Calculated properties

| compound | symmetry | system | theory | remark | result | expt. |
|---|---|---|---|---|---|---|
| V3Ge4Si2 | C222 | - | r²SCAN | the magnetic order is undecided | largest atomic moment 0.34 μB; magnetisation 0.09 T; size of the spin polarisation at Fermi level 28 %; lead of parallel spins over the best other order 4 meV per magnetic atom | - |
| PbSn2S6 | P-31m, #162 | - | r²SCAN+rVV10 | - | net magnetic moment 0.00 μB/atom | - |
| 475 °C-annealed GaAs with a GaP content of 35% and magnesium doping of 10^18.8 cm⁻³ (growth conditions: 1000 °C, anion share 0.75, 10^−1 bar hydrogen) | - | - | VASP (PBEsol with hybrid band edges) | - | log10 of the holes per cm³ 18.76; acceptor level 0.0269 eV; supersaturation -0.102 eV | - |
| YOBr | P4/nmm, #129 | - | HSE06+D3 | - | computed least direct gap 5.60 eV; density 5.33 g/cm³; energy above competing phases -102 meV/atom | - |
| crystal of CuAlO2 with magnesium doping of 10^20.5 per cm³, thermally annealed at 450 °C following 450 °C growth at anion share 1 and copper share 0.5 under hydrogen at 10^−0.5 bar | - | - | VASP (PBEsol) | hydrogen from H2 or its compound with the anion, whichever gives it the lower chemical potential | log10 of the holes per cm³ 18.36; acceptor level 0.541 eV; supersaturation -0.360 eV | - |
| LaSm3Bi8O18 | P2 | - | r²SCAN | - | density 8.02 g/cm³; energy above competing phases 28 meV/atom | - |
| RuAl (B2) with Al richness of 0.8 | - | - | Our DFT code (PBE, five facets) | - | share of {100} facets 91.2 %; mean work function 3.22 eV; mean surface stress -1.76 N/m | - |
| (20-21)-oriented PtB surface | P6_3/mmc, #194 | - | PBE | - | surface energy 0.50 J/m2 | - |
| ordered Na0.2Li0.8H | I4/m, #87 | - | PBEsol | - | formation energy -0.36 eV/atom | - |
| WS2: monolayer WS2 with 3 W removed, structure 525baa | - | - | Our DFT code (PBEsol) | - | energy from the start 1.18 eV | - |
| GaRh3Te6 | P-31m, #162 | - | r²SCAN | - | volume 23.8 Å³/atom | - |
| Si in Ge(001) under +0.5% strain exposed to I at Δμ_I = −0.28 eV | - | - | VASP (PBE) | - | surface energy 0.599 J/m²; distance to a phase boundary 0.16 eV; segregation energy -0.0998 eV | - |
| (103)-oriented alpha-MoSi2 surface | - | - | PBE | - | work function 4.55 eV | MoSi2 (I4/mmm): work function 4.73 eV |
| (001)-oriented Ba3Mo4Rh2P6 surface | I4/mmm, #139 | - | PBE | - | surface energy 0.60 J/m2 | - |
| PbPtS2 | P4bm, #100 | - | r²SCAN | - | formation energy -0.50 eV/atom | - |
| BaZnO2 | P3_121, #152 | - | r²SCAN | - | electronic permittivity by r2SCAN 3.88 | - |
| NaAg2TaSe4 | I-42m | - | r²SCAN+rVV10 | - | formation energy -0.68 eV/atom | - |
| Al2O3: the α-Al2O3(0001) surface with 1 O and 3 H added, structure ac8ad3 | - | - | Our DFT code (PBEsol) | - | energy from the start -2.99 eV | - |
| Cu2ZrCl6 | C2, #5 | - | r²SCAN | - | net magnetic moment 0.00 μB/atom | - |
| ordered Cd0.5Zn0.5Se0.5S0.5 | P3m1, #156 | - | a fit to the RPA's screening (on r²SCAN's bands) | - | inverse range of the screening 1.23 Å⁻¹ | - |
| Pt5Si2 | I4/mcm, #140 | - | r²SCAN | - | formation energy -0.59 eV/atom | - |
| B2 AgCd | - | - | r²SCAN | - | volume 18.7 Å³/atom | volume 18.46 Å³/atom (diffraction) |
| Cu–0.105 at.% B alloy (120 nm grain size, Σ5(310) GBs) | - | - | PBE activation and segregation energies in a Korhonen-type stress, solute and void model | - | log10 of the lifetime in hours 2.75 | - |
| CsVTeO6 | P3 | - | r²SCAN+U | - | formation energy -1.80 eV/atom | - |
| HfV2N | P4/nmm, #129 | - | r²SCAN+rVV10 | - | largest atomic moment 1.28 μB; magnetisation 0.00 T; size of the spin polarisation at Fermi level 0.0 % | - |
| PdInCl7 | C222 | - | r²SCAN+rVV10 | - | net magnetic moment 0.00 μB/atom | - |
| RbSiHSe | C2/m | (001) surface | r²SCAN+rVV10 | - | surface energy 0.34 J/m2 | - |
| Dy4Te3S4 | C2/m, #12 | - | HSE06 | 4f levels left out | computed band gap 2.11 eV | - |
| Pb2BeO3 | P321, #150 | - | HSE06+D3 | - | volume 18.2 Å³/atom | - |
| Hf2Mo3Re | R-3m, #166 | - | PBE | - | density 12.83 g/cm³; cohesive energy 6.83 eV/atom; states at Fermi level 0.54 per eV per atom | - |
| (103)-oriented BaBe2Ge2 surface | I4/mmm, #139 | - | PBE | - | work function 3.31 eV | - |
| Cd2(PO4)(OH) | P2_1/m, #11 | - | r²SCAN+rVV10 | - | formation energy -1.81 eV/atom | - |